Calculated properties

Ti3GeC2 MAX phase by BLYP => bulk modulus B0 157 GPa; vs expt.: bulk modulus 186 GPa (300 K, ultrasonic pulse echo)
fcc Sr by DFT-LDA => bulk modulus B0 14 GPa; vs expt.: bulk modulus 11.8 GPa (isothermal)
zinc-blende ZnTe by SCAN => bulk modulus B0 49 GPa; vs expt.: bulk modulus 52 GPa
trippkeite CuAs2O4 by BLYP (remark: it relaxed far from the starting structure) => bulk modulus B0 7 GPa
scheelite-type BaMoO4 [I41/a, no. 88] by LDA, under hydrostatic pressure => bulk modulus B0 71 GPa; vs expt.: bulk modulus 56 GPa (scheelite, high-pressure synchrotron powder X-ray diffraction)
cubic KMnF3 by r2SCAN meta-GGA => bulk modulus B0 70 GPa; vs expt.: bulk modulus 64.9 GPa (adiabatic)
α-NiS [P63/mmc] by HSE06 hybrid DFT => bulk modulus B0 108 GPa; vs expt.: bulk modulus 156 GPa (NiAs type, diamond-anvil powder XRD)
calcite-type CoCO3 by r2SCAN meta-GGA => bulk modulus B0 136 GPa; vs expt.: bulk modulus 125 GPa (calcite structure, powder, 300 K, high-pressure energy-dispersive XRD)
rhombohedral Sb [R-3m, no. 166] by MS2 => bulk modulus B0 48 GPa; vs expt.: bulk modulus 38.3 GPa (298 K, isothermal)
monoclinic NdPO4 by revTPSS => bulk modulus B0 119 GPa; vs expt.: bulk modulus 127 GPa (polycrystal)
ThMn12-type TiBe12 by vdW-DF3-opt2 => bulk modulus B0 129 GPa; vs expt.: bulk modulus 134 GPa (298 K, adiabatic)
hcp Ru [P63/mmc] by PET-MAD, Reuss's bound at 300 K, on a structure that the potential relaxed and DFT didn't => bulk modulus B0 255 GPa; vs expt.: bulk modulus 320.8 GPa (300 K)
body-centered cubic Na by r2SCAN meta-GGA => bulk modulus B0 8 GPa; vs expt.: bulk modulus 6.4 GPa (bcc)
monoclinic LaPO4 by BLYP, Reuss's bound, as under hydrostatic pressure => bulk modulus B0 93 GPa; vs expt.: bulk modulus 99 GPa (monazite)
paraelectric SbSI [Pnma] by vdW-DF3-opt2 => bulk modulus B0 22 GPa
normal spinel MgAl2O4 by r2SCAN0 => bulk modulus B0 214 GPa; vs expt.: bulk modulus 194 GPa (spinel, high-pressure structure study)
orthorhombic perovskite ScAlO3 by PET-MAD, Reuss's bound at 300 K, on a structure that the potential relaxed and DFT didn't => bulk modulus B0 204 GPa; vs expt.: bulk modulus 218 GPa (GdFeO3-type perovskite, isothermal, from high-pressure compression)
cubic Hf3N4 [I-43d] by PET-OMat, Reuss's bound at 300 K, on a structure that the potential relaxed and DFT didn't => bulk modulus B0 187 GPa; vs expt.: bulk modulus 227 GPa (cubic (c-Hf3N4))
marcasite-type FeSe2 [Pnnm, no. 58] by r2SCANh => bulk modulus B0 117 GPa; vs expt.: bulk modulus 121.6 GPa (marcasite type (ferroselite), single crystal, 298 K, second-order Birch-Murnaghan fit to 46 GPa, X-ray diffraction under pressure)
rock-salt EuTe [Fm-3m] by vdW-DF3-opt2 => bulk modulus B0 38 GPa; vs expt.: bulk modulus 35.7 GPa (77.6 K)
ZrNiSn half-Heusler by OFR2 => bulk modulus B0 129 GPa
rutile NiF2, r2SCAN+U relaxed structure by RPA => bulk modulus B0 119 GPa; vs expt.: bulk modulus 120.71 GPa (rutile, 300 K, adiabatic, Hill average from single-crystal elastic constants, ultrasonic pulse)
Bi2ZnB2O7 [Pba2] by revTPSS => bulk modulus B0 99 GPa
wolframite-type MgWO4 [P2/c] by vdW-DF2 => bulk modulus B0 130 GPa; vs expt.: bulk modulus 160 GPa (wolframite, powder, high-pressure x-ray diffraction)
YAlO3 [Pnma] by BLYP => bulk modulus B0 182 GPa; vs expt.: bulk modulus 192 GPa (GdFeO3-type perovskite, isothermal, from high-pressure compression)
cyanospinel K2Cd(CN)4 by PBE0 => bulk modulus B0 15 GPa
L12 ZrRh3 [Pm-3m] by vdW-DF-cx => bulk modulus B0 236 GPa
zircon-type LuPO4 [I41/amd, no. 141] by PBE0 => bulk modulus B0 154 GPa; vs expt.: bulk modulus 169.3 GPa (Hill average of elastic constants measured by Brillouin scattering)
PbBi2S4 [Pnma, no. 62] by r2SCAN+D3 => bulk modulus B0 28 GPa; vs expt.: bulk modulus 51 GPa (galenobismutite, single crystal, third-order Birch-Murnaghan fit to 20.9 GPa, X-ray diffraction under pressure)
wurtzite CdSe [P63mc, no. 186] by r2SCAN+D4 => bulk modulus B0 53 GPa; vs expt.: bulk modulus 53 GPa
spinel MnFe2O4 by HSE06 hybrid DFT => bulk modulus B0 175 GPa; vs expt.: bulk modulus 185 GPa (spinel)
orthorhombic perovskite SmScO3 by RPBE => bulk modulus B0 148 GPa